Simulation summary

According to MACE-MPA-0 (machine-learned potential), antifluorite Rb2S (Fm-3m) has a V/N of 39.9 Å³ per atom. Experiment gives it a volume of 37.31 Å³/atom (diffraction).

According to DFT (PBEsol), calcium scandium zirconium oxide (CaSc2ZrO6) (#146) has a θ_D from the mean sound velocity of 593.3 K.

At the optPBE-vdW level, intermetallic LaAuPb (#186) shows an E_f of -0.73 eV/atom.

At the r2SCAN+SOC level, Ge3InGaTe6 (R3m) (on the lattice of Ge3BiGaTe6) shows a DOS within ~0.4 eV of E_F of 0.261 states/eV per atom.

At the GW (G0W0@r2SCAN) level, calcium lead tin telluride (CaPb2SnTe4) (#123) shows a calculated band gap of 0.80 eV.

According to DFT (PBEsol), indium niobium oxide (InNbO4) (#30) ((001)-plane biaxial strain: +2.4%, cell clamped out of plane) has a strain energy per atom of 16.40 meV per atom and an average of the two in-plane principal stresses (tension taken as positive) of 8.580 GPa.

At the WC level, K2MgH4 (I4/mmm) shows a V/N of 15.2 Å³ per atom. Measurements on it find a volume of 15.82 Å³/atom (diffraction).

According to SevenNet-l3i5 (machine-learned potential), beryllium cadmium oxide (BeCdO2) (#31) has a V/N of 10.5 Å³ per atom.